At the DFT-r2SCAN level, a Fe-on-W substitution (Fe_W) in WCrMn4 (space group F-43m, No. 216) (1 in 4) (remark: doubtful) shows a substitution energy E_sub of 0.40 eV.
According to DFT-HSE06, Co2Pt3NiAu2 (space group P-1) has a net magnetic moment μ of 0.72 μB per atom.
At the DFT (LDA) level, CoFCl (space group P21/m, No. 11) shows a calculated band-gap energy of 0.00 eV.
According to AM05, a (110)-oriented Fe6PtPdNi2 surface (space group P4mm, No. 99) (5.6 Å film) (remark: doubtful) has a spin polarization around the Fermi energy of -66.77 %.
According to DFT-HSE06, Na3Fe3Se6H2O22 (space group P1, No. 1) (close pair) has a calculated energy separation between the highest filled and lowest empty states of 1.115 eV, a total spin magnetic moment of the cell of 13 Bohr magnetons and a largest single-site spin moment (m_max) of 4.174 Bohr magnetons.
According to DFT-HSE06, FeRh2Al3 (space group P4/mmm, No. 123) (remark: doubtful: it includes the strain energy of another functional's geometry) has a ΔEf of -0.88 eV/atom.
According to DFT-PBEsol, a (100)-oriented PdAuAg surface (space group C2, No. 5) (6.9 Å film) has a γ_surf of 1.25 J/m^2.
At the DFT-r2SCAN level, neutral Ga on the Y site (Ga_Y) (next to 1 Ga, 12 Ni and 3 Y) in Y3Ni8Ga (space group Cm, No. 8) (36-atom cell) shows an average outward relaxation of the first-neighbor shell around the defect of -0.025 angstrom and a maximum change in position of a host atom of 0.398 angstrom.
According to DFT-HSE06, YMn3Al3GaO12 (space group R-3) (remark: not the ground state) has a mean atomic volume of 9.3 Å^3/atom.
At the DFT-r2SCAN level, a (010)-oriented CsCo3O6 surface (space group C2/m, No. 12) (8.4 Å film) shows a conduction band minimum below the vacuum level of 5.28 eV.
At the BEEF-vdW level, DyAgSn (space group P63mc, No. 186) (remark: doubtful) shows a density of states N(E) averaged over approximately EF ± 0.2 eV of 1.844 states/eV per atom.
At the DFT-PBEsol level, a (100)-oriented KLiZnTe2 surface (space group C2/m, No. 12) (18.0 Å film) shows a γ_surf of 0.32 J/m^2.
According to PBEsol+SOC, a (110)-oriented NaCl-type GdP surface (10.0 Å film) has a γ_surf of 1.57 J/m^2.
At the PBEsol+DMFT level, a (100)-oriented KScRu2O6 surface (space group Imm2, No. 44) (5.6 Å film) shows a long-time d-shell moment in the paramagnet (maximum over sites) of 1.536 Bohr magnetons and a maximum equal-time d-shell moment of 2.002 Bohr magnetons.
At the DFT-PBEsol level, MgY2Zn2Cd2 (space group C2/m, No. 12) shows a calculated band-gap energy of 0.00 eV.
At the DFT-HSE06 level, Rh2CoSe6 (space group C2/m) (remark: doubtful: it includes the strain energy of another functional's geometry) shows a ΔEf of -0.47 eV/atom.
At the HSE12s level, Zr5Ta3C4 (space group Cm) shows a calculated band-gap energy of 0.00 eV.
Measurements on undoped V2O5 (orthorhombic layered (Pmmn)) find an optical gap of 2.38 eV (optical reflectance). At the DFT-HSE06 level, an As-on-vanadium substitution (As_V) in α-V2O5 (space group Pmmn, No. 59) (12.5% As) (remark: doubtful: it relaxed to a cell whose proportions differ from the given one's by over 8%) shows a calculated largest eigenvalue gap in the neighborhood of the Fermi level of 2.896 eV and a calculated energy separation between the highest filled and lowest empty states of 2.896 eV.
According to HISS+SOC, a (110)-oriented CaLaS2 surface (space group P4/mmm, No. 123) (14.3 Å film) has a calculated band-gap energy of 0.00 eV.
According to OFR2, the neutral In vacancy (V_In) (site 3 of 3) in In3AlN3As (space group Pm, No. 6) (32-atom cell) has a density of states N(E) averaged over approximately EF ± 0.4 eV of 0.205 states/eV per atom.
At the DFT-PBEsol level, a neutral Cu vacancy (site 1 of 2) in Ag3Cu2Al (space group P3m1) (24-atom cell, from the pure elements) (remark: doubtful) shows a defect formation enthalpy ΔHf of 1.04 eV.
At the MACE-MPA-0 (machine-learned potential) level, Sc3O (space group R-3c, No. 167) (remark: without LO-TO splitting) shows a highest optical phonon frequency at Γ of 363 cm⁻¹.
According to PBEsol+D3, a (100)-oriented ordered Mg0.5Zn0.5O surface (space group Pna21, No. 33) (5.7 Å film) has a conduction band minimum below the vacuum level of 3.26 eV.
At the DFT-r2SCAN level, a (110)-oriented Rb2PdH2 surface (space group I4/mmm, No. 139) (9.0 Å film) shows a film thickness t from the outermost nuclear positions of 6.086 angstrom and a shortest interatomic contact of 1.689 angstrom.